How well do first-principles methods describe Ni3Sb (Pmmn)?

Volume. Calculations give 12.45 Å³/atom with revTPSS, 12.86 Å³/atom with MACE-MPA-0 (machine-learned potential), 12.86 Å³/atom with PET-OMat-S (machine-learned potential), 12.43 Å³/atom with PET-OMAD-S (machine-learned potential), 12.4 Å³/atom with PBEsol, 12.53 Å³/atom with r2SCAN and 12.98 Å³/atom with PBE. Experiment gives 13.02 Å³/atom (diffraction).

Formation energy. Calculations give -0.1 eV/atom with r2SCAN, -0.15 eV/atom with MACE-MPA-0 (machine-learned potential), -0.16 eV/atom with the RPA on formation and cohesion (on PBEsol's orbitals), -0.152 eV/atom with PBE, -0.197 eV/atom with PBEsol and -0.134 eV/atom with PET-OMat-S (machine-learned potential). In the lab it is -75.3 kJ/mol, or -0.195 eV/atom (formation enthalpy, δ).